DFT results

| Crystal | Space group | System | Theory | Calculated VBM–CBM gap [eV] | experimental value |
|---|---|---|---|---|---|
| Ba2AuCu2 | R-3m | - | HSE12 | 0.00 | - |
| CaLi2InS4 | I-42m | on the lattice of CaAg2InS4 | PBEsol+SOC | 0.00 | - |
| MgP₄ | P2₁/c, #14 | external pressure of 10 GPa | M06-HF | 4.78 | - |
| Al₃AsNP | Imm2, #44 | biaxial ε_∥ = -1%, (001) plane | HSE06 hybrid DFT | 1.02 | - |
| wolframite-type O₄ScTa | - | -2% [010] uniaxial strain | evGW@r²SCAN | 6.80 | - |
| AgSiY | P6̄m2, #187 | - | HSE06 hybrid DFT | 0.00 | - |
| Mo₃Nb₅ | P4/mmm, #123 | biaxial ε_∥ = -1%, (100) plane | HISS | 0.00 | - |
| CMg₂ | Fm3̄m, #225 | biaxial ε_∥ = -1.5%, (001) plane | vdW-DF3-opt1 | 0.75 | - |
| NbZn2Ag | P4/mmm | - | HSE06 hybrid DFT | 0.00 | - |
| FNa₃Te | Pm3̄m, #221 | -2.4% biaxial strain in (001), no Poisson relaxation | GGA-PBEsol | 2.37 | - |
| Mn2YBiO6 | R3 | - | HISS | 2.36 | - |
| cubic AlN | F4̄3m, #216 | -0.75% [111] uniaxial strain | HSE06 hybrid DFT | 4.58 | unstrained AlN (zincblende, F-43m): band gap 5.34 eV |
| GeMo | Cmcm, #63 | keeping the MoSi lattice | HSE12 | 0.00 | - |
| CdHgSe₄Zn₂ | P3m1, #156 | +2.25% [112̄0]/[11̄00] shear strain | HSE06 hybrid DFT | 1.02 | - |
| CaO | P6₃/mmc, #194 | - | HSE06 hybrid DFT | 4.84 | CaO (Fm-3m): optical gap 6.9 eV (at an unstated temperature) |
| CuPt-ordered InAlP2 | R3m | at 1.5 GPa | PBEsol+D3(BJ) | 1.19 | Al0.5In0.5P (alloy, F-43m): smallest direct gap 2.61 eV (film, 6e+17 carriers per cm³, p-type cladding layer in laser structure, photoreflectance) |
| Cu2GeS2Se | Imm2 | - | GGA-PBEsol | 0.00 | - |
| AgAsBaO₄ | Cmcm, #63 | - | r2SCAN meta-GGA | 2.06 | - |
| CdCu₂S₂Se₂Ti | Fmm2, #42 | - | GGA-PBEsol | 0.53 | - |
| ZnAg2TiS4 | I-4 | - | OFR2 | 1.12 | - |
| InKTe₂ | I4̄m2, #119 | - | GW (G0W0 from HSE06) | 1.82 | - |
| As₂BaCdSr | Cmc2₁, #36 | - | HSE06 hybrid DFT | 1.21 | - |
| AsBa₂ | I4/mmm, #139 | biaxial ε_∥ = -1.5%, (100) plane | HSE03 | 0.00 | - |
| GaLu₂Ni₂ | Immm, #71 | - | HISS | 0.00 | - |